Simulation summary

Task: estimate the r2SCAN+rVV10 result for orthorhombic Mn3HTe2Br in P222_1.
Answer: formation energy -0.51 eV atom⁻¹

Q: What does r²SCAN give for tetragonal Sc4Co2Pd5Sn4 in P-42m?
A: The modulus of rigidity (G) is 48 GPa and the Young's modulus E is 127 GPa.

Task: estimate the r2SCAN+rVV10 result for HfZrSn2O6 in P21/c.
Answer: theoretical energy band gap 0.21 eV

Task: estimate the r2SCAN+rVV10 result for Ag2CuSbO4 in P2/c.
Answer: net magnetic moment μ 0.00 μB per atom

Task: estimate the r2SCAN+rVV10 result for monoclinic PdTe4 in P2/m.
Answer: D_calc 7.37 g/cm³, decomposition energy (negative if stable) 28 meV/atom, energy of cohesion 3.07 eV atom⁻¹ and electronic density of states at the Fermi level N(EF) 0.37 per eV per atom

Q: What does r2SCAN+rVV10 give for MgNi5As4 in P21/m?
A: The formation energy is -0.30 eV atom⁻¹.

Q: What does r²SCAN give for zinc-blende CuI?
A: The average volume per atom is 27.3 Å3/atom.
Measurements on it find a volume of 29.08 Å³/atom (diffraction).

Task: estimate the r²SCAN result for tetragonal MnNi4Be2Ga in P4/mmm.
Answer: D_calc 7.61 g/cm³, decomposition energy (negative if stable) 55 meV/atom, energy of cohesion 4.41 eV atom⁻¹ and electronic density of states at the Fermi level N(EF) 0.28 per eV per atom

Q: What does r2SCAN+U give for triclinic Fe21Ga7O40 in P-1?
A: The net magnetic moment μ is 0.60 μB per atom.

Task: estimate the r2SCAN+U result for orthorhombic Li2Ni5MnO8 in Immm.
Answer: net magnetic moment μ 0.06 μB per atom

Task: estimate the r2SCAN+D4 result for hexagonal Y2PtBiSb in P-6m2.
Answer: theoretical energy band gap 0.00 eV

Task: estimate the r2SCAN+rVV10 result for rhombohedral HoB3O6 in R-3.
Answer: bulk modulus 49 GPa

Task: estimate the r²SCAN result for tetragonal Ru2SiO6 in P-42_1m.
Answer: formation energy -1.72 eV atom⁻¹

Q: What does r²SCAN give for tetragonal MnPd4Ag in P4/mmm?
A: The D_calc is 10.68 g/cm³, the decomposition energy (negative if stable) is 9 meV/atom, the energy of cohesion is 4.01 eV atom⁻¹ and the electronic density of states at the Fermi level N(EF) is 0.63 per eV per atom.

Task: estimate the r²SCAN result for cubic Ti2FeNi in Fm-3m (spin polarisation off).
Answer: average volume per atom 13.0 Å3/atom

Task: estimate the r²SCAN result for tetragonal Sc3Ge in I-4.
Answer: bulk modulus 75 GPa

Q: What does r²SCAN give for orthorhombic CsAgI2 in Cmc2_1?
A: The formation energy is -1.05 eV atom⁻¹.

Task: estimate the r2SCAN+rVV10 result for SrPb3YbSnTe6 in P3m1.
Answer: D_calc 7.21 g/cm³, decomposition energy (negative if stable) 34 meV/atom and energy of cohesion 3.58 eV atom⁻¹

Q: What does r²SCAN give for orthorhombic ordered CrSn0.5Ge0.5 in Pmma?
A: The D_calc is 6.01 g/cm³, the decomposition energy (negative if stable) is 88 meV/atom, the energy of cohesion is 3.45 eV atom⁻¹ and the electronic density of states at the Fermi level N(EF) is 0.17 per eV per atom.

Q: What does r2SCAN+rVV10 give for layered monoclinic GeSe2 (spin polarisation off)?
A: The average volume per atom is 29.4 Å3/atom.

Task: estimate the r2SCANh result for triclinic Ag2VCO2F6 in P-1.
Answer: formation energy -2.09 eV atom⁻¹

Q: What does r2SCAN+rVV10 give for orthorhombic RhInSb2 in Cmce?
A: The formation energy is -0.27 eV atom⁻¹.

Q: What does r2SCAN+rVV10 give for Ca3IrO5 in Pnnm?
A: The D_calc is 5.79 g/cm³, the decomposition energy (negative if stable) is 46 meV/atom and the energy of cohesion is 5.67 eV atom⁻¹.

Q: What does r2SCAN+rVV10 give for triclinic Nb2VSe9(010) in P-1?
A: The surface energy γ is 0.47 J m-2.

Task: estimate the r²SCAN result for tetragonal Nb4B in P4/nbm.
Answer: net magnetic moment μ 0.00 μB per atom

Task: estimate the GGA-PBEsol result for orthorhombic LiV2Mo4N8 in Cmcm.
Answer: average volume per atom 9.4 Å3/atom

Task: estimate the r²SCAN result for cubic Ti15CrC16 in Im-3m.
Answer: average volume per atom 10.1 Å3/atom

Task: estimate the r²SCAN result for hexagonal SrCuO2 in P6/mmm.
Answer: E(lowest collinear) − E(noncollinear) 7.1 meV per magnetic atom, noncollinear stabilization energy with the crystal structure held fixed 8.4 meV per magnetic atom, energy lowering from the most stable planar or collinear to a non-coplanar spin structure 0.0 meV per magnetic atom, stabilization energy of the most stable spin configuration found, collinear or not, relative to the trial's own configuration 7.1 meV per magnetic atom, relative spin angle θ for the closest neighbors that are not collinear 120 deg and net moment per magnetic atom from an unconstrained noncollinear calculation 0.00 μ_B

Q: What does r²SCAN give for rhombohedral BaSr5TiRu3SbO18 in R3?
A: The net magnetic moment μ is 0.00 μB per atom.

Task: estimate the r²SCAN result for monoclinic Y5C3P in P2_1/m.
Answer: average volume per atom 19.3 Å3/atom

Task: estimate the r2SCAN+rVV10 result for triclinic Y6TiF22 in P-1.
Answer: D_calc 4.50 g/cm³, decomposition energy (negative if stable) 45 meV/atom and energy of cohesion 6.09 eV atom⁻¹

Task: estimate the r²SCAN result for orthorhombic Ti2MoCr in Pmma.
Answer: theoretical energy band gap 0.00 eV